{"compound": "calcium oxide", "method": "r2SCAN+D3(BJ)", "remark": "without LO-TO splitting", "ω_max(Γ) [cm^-1]": 293, "experiment": "highest zone-centre phonon = 295 cm⁻¹ (infrared dielectric response)"}